With DFT (PBEsol), we obtain for B2Co3Sc in P6/mmm a DOS near EF (about ±0.4 eV) of 0.621 states/eV per atom and a highest phonon frequency at q = 0 for the cell used in the calculation of 727.1 cm-1.
Calculations on Hg5Ir2 in C2/m with vdW-DF3-opt2 yield a cell volume per atom of 22 Å³/atom.
Calculations on orthorhombic S2Si with rVV10 (remark: without LO-TO splitting) yield a highest optical phonon frequency at Γ of 589 cm-1. Measurements on it find a highest zone-centre phonon of 630 cm⁻¹ (bulk chain structure of edge-sharing tetrahedra, Raman).
Calculations on ordered Mg0.5Cd0.5SiAs2 in I-4 with r2SCAN meta-GGA yield a heat of formation of -0.3 eV/atom.
With BEEF-vdW, we obtain for K2AlGaTe4 in I-42m a conduction-band effective mass of 0.36 mₑ.
With HSE06 hybrid DFT, we obtain for HfPtZn in Cmcm (remark: without LO-TO splitting) a highest optical phonon frequency at Γ of 222 cm-1.
Calculations on ordered Hf0.5Zr0.5O2 in Pmmn (+0.75% shear strain between [010] and [100]) with TASK yield a computed band gap Eg of 5.4 eV.
Calculations on Au4Br3FSe4 in P1 with PET-MAD-S 1.6 (machine-learned potential) (remark: without LO-TO splitting) yield a highest optical phonon frequency at Γ of 502 cm-1.